B2 MnNi, biaxial ε∥ = +1%, (001) plane
functional: LDA
electronic DOS in a window of about ±0.2 eV centered on the Fermi energy: 0.707 states/eV per atom
average band velocity magnitude at EF: 3.772 10⁵ m/s
near-EF spin polarization: -62.53 %
maximum spin magnetic moment on a single atom: 3.582 μ_B
E_strain: 1.156 meV per atom
average of the two in-plane principal stresses (tension taken as positive): 1.271 GPa

MnP-type nickel monosilicide, biaxial ε∥ = -0.5%, (001) plane
functional: GFN1-xTB (tight binding)
remark: doubtful: it relaxed to a cell whose proportions differ from the given one's by over 8%
E_strain: 0.383 meV per atom
average of the two in-plane principal stresses (tension taken as positive): -0.602 GPa

Ba2PdH6 (Cmce)
functional: PBEsol
calculated band gap Eg: 1.31 eV

CdPb4Se5 (I-4m2)
functional: PET-MAD-S 1.6 (machine-learned potential)
formation energy: -0.49 eV per atom

Sc2H3P3O9 (P63/m), +1.2% biaxial strain in the (0001) plane
functional: PBE
unit cell dimension a: 8.645 angstrom
lattice parameter c: 7.783 angstrom
crystal density: 2.175 g/cm^3
⟨dNN⟩: 1.551 angstrom
shortest O–X distance (X in the first shell): 1.532 angstrom
largest O–ligand distance in the first coordination shell: 1.556 angstrom
measured: unstrained Sc2H3P3O9 (P63/m): a = 8.306, c = 7.697 Å (293 K, diffraction)

Mn3ZnN (Pm-3m)
functional: PBEsol
electronic DOS in a window of about ±0.2 eV centered on the Fermi energy: 0.783 states/eV per atom
near-EF spin polarization: -17.10 %
maximum spin magnetic moment on a single atom: 1.142 μ_B
measured: ordered moment 1 μB (cubic, for Mn, 4.2 K, Mn II site)

WMoN2 (P3m1)
functional: PET-OMAD-S (machine-learned potential)
average volume per atom: 9.9 Å³ per atom

AlBiO3 (R3m), +3% biaxial (0001) strain at constant perpendicular cell length
functional: mBJ
effective mass of electrons: 0.40 m_e

TaSbO5 (I4mm), external pressure of 5 GPa
functional: PET-OMAD-S (machine-learned potential)
average volume per atom: 17.7 Å³ per atom

Sb3AsSe3 (R3m), +2.4% axial strain along [1-100] at fixed cross-section
functional: LDA
remark: doubtful
orientationally averaged effective hole mass (harmonic average): 0.733 m_e

WV2TaO8 (Cmm2)
functional: PBEsol
remark: not the ground state; doubtful
maximum spin magnetic moment on a single atom: 1.219 μ_B

simple cubic bismuth (Pm-3m)
functional: LDA
average volume per atom: 32.8 Å³ per atom
measured: Bi (R-3m): volume 35.39 Å³/atom (diffraction)

alpha-cesium tin iodide, +1.6% axial strain along [001] at fixed cross-section
functional: r2SCAN+SOC
E_strain: 1.512 meV per atom
σ_uniaxial (tensile > 0): 0.602 GPa

cubic diamond (carbon)
functional: HSEsol
calculated band gap Eg: 5.20 eV
measured: band gap 5.4 eV (diamond, 298 K)

ZrSF2 (P4/mmm)
functional: WC
average volume per atom: 20.9 Å³ per atom

Ag2TiBaSb4 (P4mm)
functional: PBEsol
average volume per atom: 25.6 Å³ per atom